Computed values

Ti2ZrBa3O9 [P4/mmm], under biaxial strain of +1.5% in the (100) plane | GGA-PBEsol (remark: doubtful) | direction-averaged hole mass m_h (harmonic mean) 1.260 m_0 | energy difference ΔE with respect to the unstrained lattice 6.366 meV/atom
HfSnS3 [Pnma] | SevenNet-l3i5 (machine-learned potential) | average volume per atom 25.2 Å³ per atom [experiment: volume 23.42 Å³/atom (diffraction)]
Zr3O [R-3c], ε_[0001] = +0.5%, uniaxial | GGA-PBE | length of lattice vector a 5.651 Å | cell length c 15.71 Å | density 6.645 g/cm³ | average nearest-neighbour interatomic distance 2.276 Å | min. Zr–1NN distance 2.276 Å | longest Zr bond length in the first coordination shell 2.276 Å [experiment: unstrained Zr3O (R-3c): a = 5.63, c = 15.592 Å (diffraction)]
ε-hafnium(II) hydride | GGA-PBEsol | (ρλ)_ab 19.52 10⁻¹⁶ Ω m² | ρ_0λ along c 17.92 10⁻¹⁶ Ω m²
TiNb2CN2 [I4mm] | r²SCAN (remark: doubtful: it includes the strain energy of another functional's geometry) | ΔE_f -1.27 eV atom⁻¹
Ga2TeSe [P-6m2], ε_[1-100] = +1.6%, uniaxial | PBE+D3(BJ) | lowest optical-branch frequency at the BZ center (negative for an imaginary mode) 19.26 1/cm
rhombohedral Bi [R-3m] | GGA-PBEsol | average volume per atom 34.4 Å³ per atom [experiment: volume 35.39 Å³/atom (diffraction)]
Sr3SbCl3 [Pm-3m] | GGA-PBE | calculated lowest direct bandgap 1.592 eV
WHfN2 [P-6m2] | PW91 (remark: doubtful: it includes the strain energy of another functional's geometry) | ΔE_f -0.79 eV atom⁻¹
WTiN2 [P-3m1], at p = 15 GPa | GGA-PBE (remark: doubtful) | Fermi-surface average of v_F 4.154 10⁵ m/s
Se (elemental selenium) [P3121] | LDA | density 5.745 g/cm³ | average nearest-neighbour interatomic distance 2.447 Å | length of lattice vector a 3.928 Å | cell length c 5.124 Å | Se-site bond length averaged over the 2 nearest neighbours 2.447 Å [experiment: a = 4.3, c = 4.89 Å (diffraction); Se (phase not stated): density 4.79 g/cm³ (at STP)]
VTiO4 [Cm], under biaxial strain of -1.2% in the (010) plane | PBEsol+U | magnetic moment per atom 0.17 μ_B/atom